Benchmark for CeHg2 (P6/mmm)

### Volume
| source | value | notes |
|---|---|---|
| DFT-PBE | 25.45 Å³/atom | calculated |
| DFT (r2SCAN) | 25 Å³/atom | calculated |
| expt. | 24.96 Å³/atom | diffraction |